formula, space group, system, functional, volume [Å³ per atom], experimental value
HgTe, F-43m, -0.5% uniaxial strain along [110], Stillinger-Weber (force field), 33.6, unstrained HgTe (F-43m): volume = 33.50 Å³/atom (diffraction)
Ti5S4, I4/m, -, vdW-DF3-opt1, 16.0, -
CdAg₂GeS₄, I-42m, +2% uniaxial strain along [100], r²SCAN, 23.1, -
Cu₂SrSiS₃Se, P1, -, PET-OMat-S (machine-learned potential), 21.6, -
K4ZnSb2, R-3m, -2% biaxial strain in the (10-10) plane, HSE06, 42.3, -
yttrium silicide Y₂Si, R-3m, -, PET-OMat-S (machine-learned potential), 29.9, -
zirconium titanium arsenide ZrTiAs, I4/mmm, at 15 GPa, r²SCAN+SOC, 16.2, -
silicon(IV) sulfide, I4/mcm, -, r²SCAN, 18.2, SiS2 (I-42d): volume = 21.34 Å³/atom (diffraction)